First-principles data

We ran RPBE on O diffusing along the Cu(111)/TiN(111) CSL interface (Ti termination) (coincidence-site match of 4:3 surface cells, θ = 30°, TiN strain -2.4%, -2.4%) (remark: the same calculation in r2SCAN missed its lab check; an idealized interface) and found that its segregation energy from its most stable site in bulk Cu (negative if bound) is -2.86 eV. We ran DFT-HSE06 on interstitial F in amorphous In-Ga-Zn oxide (In:Ga:Zn = 2:2:1) (mean over 3 sites with 3 In around the defect's anion, Fermi level at the conduction band minimum, against ½F2) (remark: a learned potential made the glass; not checked against measurements) and found that its formation energy (charge -1) is -3.31 eV. When molybdenum vacancy hopping in bcc molybdenum (path: a nearest-neighbour hop) is calculated with RPBE (remark: the same calculation in PBEsol missed its lab check), the migration volume (positive if pressure raises the barrier) is 0.2 Å³, the slope of the migration barrier with tensile biaxial strain in the (110) plane (minimum over orientations) is -43 meV/%, the slope of the migration barrier with tensile biaxial strain in the (110) plane (maximum over orientations) is 36 meV/% and the slope of the migration barrier with tensile strain under uniaxial stress along [100] is -2 meV/%. When the reaction MoCl5 → MoCl4* + Cl* on hydroxylated m-ZrO₂(1̄11) with 4.5 bridging OH/nm² (A = 1.33 nm², P = 10 Pa) is calculated with transition-state theory on HSE06-D3(BJ)//r²SCAN+rVV10 (remark: r2SCAN+rVV10 missed its lab check on sticking probabilities; an unconfirmed saddle; includes a rearrangement of the surface; other bonds change too; the saddle may be that of another motion; with estimated vibrations), the Arrhenius activation energy of the reaction from the adsorbed state (250 °C) is 0.41 eV, the log10 of the rate constant of the reaction from the adsorbed state in s⁻¹ (250 °C) is 8.9 and the log10 of the forward rate per site in s⁻¹, ignoring the reverse reaction (250 °C) is 4.1. When AlH(CH₃) on Al/Co-terminated CoAl(110) is calculated with rev-vdW-DF2 (remark: this method missed its lab check), the formation energy (against Al(s) and CH4(g)) is -1.55 eV. When an O atom (bonded to 3 Ga and 1 Zn at 1.86 to 2.24 Å) in amorphous 1:4:1 indium-gallium-zinc oxide (no defects, quench #2) is calculated with DFT-r2SCAN (remark: such values missed their lab check; a learned potential made the glass), the quadrupole coupling C_Q of ¹⁷O is 1.32 MHz and the field-gradient asymmetry η is 0.33. When an O atom (bonded to 1 In and 3 Zn; 3.62 Å from the defect) at interstitial H (charge -1; as a hydroxyl; nearest metals Ga at 2.5 Å, Zn at 2.7 Å, In at 2.8 Å, Ga at 3.4 Å and Zn at 3.6 Å) in amorphous In-Ga-Zn oxide (In:Ga:Zn = 1:1:4) is calculated with DFT-r2SCAN (remark: such values missed their lab check; a learned potential made the glass; metals trap two of the electrons, and in HSE06 such forms are almost never as stable as charge +1; includes a lasting rearrangement of the glass), the quadrupole coupling C_Q of ¹⁷O is 2.35 MHz and the field-gradient asymmetry η is 0.61. We ran DFT-PBEsol on interstitial B at the coincidence interface of Si-terminated CoSi2(111) with Ta-terminated WC-type TaN(0001) (one solute atom per 0.86 nm², matched at 7:12 surface cells, rotated by 10.9°, TaN strained by -2.2% and -2.2%) (remark: the same calculation in r2SCAN missed its lab check; an idealized interface, with no sites tried inside the TaN; the conductor would break within itself first) and found that its Rice-Wang change in the work of separation per solute atom (negative if embrittling) (solute on the TaN fracture surface) is 0.89 eV. When an interstitial carbon atom (Cᵢ) in β-silicon nitride (charge -1, spin 1/2, about Cs symmetry, nucleus: Si with 5 N at 1.76 to 1.94 Å, 1.9 Å from the atom with the most spin) is calculated with DFT-HSE06, the net spin on the atom (in its Voronoi cell) is -0.007 electrons, the net s spin on the atom (in its PAW sphere) is -0.003 electrons, the net p spin on the atom (in its PAW sphere) is -0.007 electrons and the net d spin on the atom (in its PAW sphere) is -0.001 electrons. We ran DFT-r2SCAN on Li2MgPb in Fm-3m and found that its lattice constant a is 6.768 Å. Experimentally, Li2MgPb (Fm-3m) has a = 6.822 Å (diffraction). We ran r²SCAN+rVV10//rev-vdW-DF2 on the reaction Ru(PhEt)(chd)* → Ru(cyclo[C(CHCH3)CHCHCHCHCH])(chd)* + H* on Ru(0001) precovered with 3.8 NH per nm² (1.59 nm² cell, PhEt: ethylbenzene, chd: 1,3-cyclohexadiene) (remark: the same calculation in rev-vdW-DF2 missed its lab check on clean surfaces' barriers; any barrier to entering the layer is left out) and found that its energy of the transition state relative to the gas-phase reactant is -1.30 eV. When a free pair of neutral chlorine and iodine atoms (collision treated classically, repulsive wall only, lowest state found, as a function of relative translational energy) is calculated with scalar-relativistic PBE0 (remark: not checked against measurements), the momentum-transfer cross section (at 100 eV) is 4.69 Å², the momentum-transfer cross section (at 300 eV) is 2.80 Å², the momentum-transfer cross section (at 1000 eV) is 1.40 Å² and the momentum-transfer cross section (at 3000 eV) is 0.672 Å². We ran HSE06 + one-dimensional multiphonon theory on vanadium at the hafnium position in monoclinic hafnium dioxide (total magnetic moment 1 μB for q = 0 and 2 μB for q = -1) (remark: from an extrapolated curve; depends on where the coupling is taken; such values missed their lab check badly, and real capture can be far faster) and found that its direct multiphonon capture cross-section at 300 K (electron capture at charge 0) is 1.1e-22 cm², its direct multiphonon capture cross-section at 150 K (electron capture at charge 0) is 1.3e-23 cm², its direct multiphonon capture cross-section at 450 K (electron capture at charge 0) is 1.4e-21 cm², its direct multiphonon capture coefficient at 300 K (electron capture at charge 0) is 1e-15 cm³/s and its activation energy of the capture cross-section near 300 K (electron capture at charge 0) is 0.14 eV. We ran harmonic transition-state theory on RPBE//rev-vdW-DF2 on the elementary step MoI* + H* → Mo* + HI* on tetragonal MoSi₂(112) with Si termination and found that its log10 of the forward rate constant in s⁻¹ (200 °C, per site at unit coverages) is -14.1, its log10 of the forward rate constant in s⁻¹ (300 °C, per site at unit coverages) is -9.4, its log10 of the forward rate constant in s⁻¹ (400 °C, per site at unit coverages) is -6.1 and its log10 of the backward rate constant in s⁻¹ (300 °C, per site at unit coverages) is 11.7. We ran r²SCAN-D4//ωB97X-D3(BJ) on the gas-phase dissociative electron attachment e⁻ + Ir(NH2)3 → Ir(NH2)2⁻ + NH2 (remark: not checked against measurements) and found that its thermochemical threshold energy at 0 K is 2.37 eV. We ran optB88-vdW//rev-vdW-DF2 on Al(C₂H₅)F_ads → Al(C₂H₅)_ads + F_ads on aluminum-terminated Al₃Ti(110) (remark: the same calculation in rev-vdW-DF2 missed its lab check) and found that its activation barrier from the adsorbed reactant is 0.52 eV. We ran transition-state theory on r²SCAN+rVV10 (no better than guessing on published processes) on the initial uptake of tetrakis(dimethylamido)hafnium after the inhibitor (dimethylamino)trimethylsilane (100 Pa; a full layer wherever it stays) on bare W(110) versus amorphous Si₃N₄ with 4.3 NH₂ and 4.3 NH per nm² (p_precursor = 10 Pa) (remark: this method missed its lab check on sticking probabilities; first steps on ideal surfaces, not a film's selectivity; one patch of a glass that a learned potential made; the slab has a lower form; this approach missed its lab check on selectivity; uptake on W(110) may be too high) and found that its log10 of the uptake rate on W(110) over that on Si3N4 (150 °C) is -10.8, its log10 of the uptake rate on W(110) over that on Si3N4 (250 °C) is -9.1 and its log10 of the uptake rate on W(110) over that on Si3N4 (350 °C) is -7.7. We ran r²SCAN + spin-orbit coupling + Boltzmann transport with a constant mean free path on orthorhombic SrNbO₃ (r2SCAN-optimized geometry with lattice parameters a < c < b) (remark: the same calculation in r2SCAN missed its lab check) and found that its ordinary weak-field Hall coefficient at 295 K (negative if electron-like) (field along a) is -3.08 ×10⁻¹⁰ m³/C, its ordinary weak-field Hall coefficient at 295 K (negative if electron-like) (field along b) is -3.24 ×10⁻¹⁰ m³/C, its ordinary weak-field Hall coefficient at 295 K (negative if electron-like) (field along c) is -3.07 ×10⁻¹⁰ m³/C and its ordinary weak-field Hall coefficient at 295 K (negative if electron-like) (averaged over directions) is -3.13 ×10⁻¹⁰ m³/C. We ran r²SCAN-D4//ωB97X-D3(BJ) on the dissociative attachment process e + CF₃OCHF₂ → F⁻ + CF₃OCHF in the gas phase (parent molecule: difluoromethyl trifluoromethyl ether) (remark: not checked against measurements) and found that its thermochemical threshold energy at 0 K is 1.83 eV. We ran r²SCAN+rVV10 on a free-standing (0001) film of 4 cation layers cut from α (corundum, R-3c) Al2O3 (indexed on a 4.8 × 4.8 × 13.0 Å cell, bare) (remark: not checked against measurements; the k-mesh can miss a band edge) and found that its ionisation energy (mean of both faces) is 6.69 eV, its electron affinity (mean of both faces) is 1.32 eV and its calculated band gap (counting any surface states) is 5.4 eV. We ran transition-state theory with Eckart tunneling on PW6B95-D3(BJ)//ωB97X-D3(BJ) on gas-phase abstraction from SiF₄ by atomic hydrogen to form SiF₃ and HF and found that its log10 of the rate constant in cm³ molecule⁻¹ s⁻¹ (100 °C, high-pressure limit) is -34.3, its log10 of the rate constant in cm³ molecule⁻¹ s⁻¹ (200 °C, high-pressure limit) is -29.1, its log10 of the rate constant in cm³ molecule⁻¹ s⁻¹ (300 °C, high-pressure limit) is -25.7 and its log10 of the rate constant in cm³ molecule⁻¹ s⁻¹ (400 °C, high-pressure limit) is -23.2. We ran PBEsol ΔSCF on r²SCAN geometries on antimony at the hafnium position (SbHf) in zircon-type hafnium orthosilicate (charge +1, atom: Si with 4 O at 1.62 to 1.66 Å, 3.6 Å from the defect) (remark: such values missed their lab check; the frozen core may make Si's shifts 10 to 20% too large) and found that its core-level Si 2p binding-energy shift (relative to the perfect crystal) is 0.46 eV. When a Ga atom (bonded to 5 O; 1.96 Å from the defect) at an O vacancy (charge +2; the missing O was bonded to 2 Ga and 1 Zn; nearest metals Ga at 2.0 Å, Zn at 2.4 Å, Ga at 2.9 Å, Ga at 3.0 Å and Ga at 3.1 Å) in amorphous Ga-Zn oxide (Ga:Zn = 5:1) is calculated with LAK on r²SCAN geometries (remark: such values missed their lab check; a learned potential made the glass; includes a lasting rearrangement of the glass), the quadrupole coupling C_Q of ⁷¹Ga is -14.1 MHz. When ZrO₂, polar orthorhombic Pca21 structure, O sublattice 1.56% vacant with no charge compensation ((001) thin film biaxially strained by 0%, Zr₃₂O₆₃ simulation cell, single-domain state, x_1 along the long axis, x_3 along P measured from fluorite) is calculated with DFT-r2SCAN (remark: not checked against measurements), the elastic constant C11 is 355 GPa, the elastic constant C22 is 380 GPa, the elastic constant C33 is 363 GPa, the elastic constant C23 is 122 GPa, the elastic constant C13 is 103 GPa and the elastic constant C12 is 138 GPa.